DFT results

ZnMgO2 (P3m1), -1.5% uniaxial strain along [11-20] by DFT-PBE -> calculated E_g (direct) 1.789 eV [measured: ZnMgO2 (alloy, P63mc): band gap 4.5 eV (film)]
Al2Ga3N5 (R3m) by r2SCAN+rVV10 -> direction-averaged hole mass m_h (harmonic mean) 0.573 m_e
Ti2GeSi3 (C222) by DFT-PBE -> lattice parameter a 4.869 Å, cell length b 8.370 Å, lattice constant c 8.634 Å, mass density 4.769 g/cm³, avg. NN distance r_NN 2.549 Å
PtHfS4 (P2/m), +0.8% biaxial strain in the (001) plane by optB88-vdW -> volume 20.8 A^3/atom
AlTa2CN2 (Pm) by DFT-PBEsol -> calculated band gap E_g 0.00 eV
Cu3PBi (Pmm2) by DFT (LDA) -> average DOS within approximately ±0.2 eV of the Fermi level 0.369 states/eV per atom
WMoS4 (P-6m2), -0.5% biaxial strain in the (0001) plane by PET-OMat-S+D3(BJ) (machine-learned potential) (remark: without LO-TO splitting) -> ω_max(Γ) 462 1/cm
Co2SmGe2 (I4/mmm), -0.8% biaxial strain in the (001) plane by DFT-PBEsol -> volume 15.7 A^3/atom
Sn2Mo (P6222), on the lattice of MoPb2 by DFT (LDA) (remark: doubtful: the gap is so narrow that the bands may be crossed or inverted) -> calculated E_g (direct) 0.180 eV
hexagonal AlYO3 (P63/mmc) by optB88-vdW -> ΔE relative to Pm-3m -19.54 meV per atom
HfSiO4 (P21/c) by vdW-DF-cx -> calculated band gap E_g 3.07 eV [measured: HfSiO4 (amorphous): band gap 6.0 eV]
SnPdNi2 (Fm-3m) by DFT-r2SCAN -> ΔH_f -0.18 eV per atom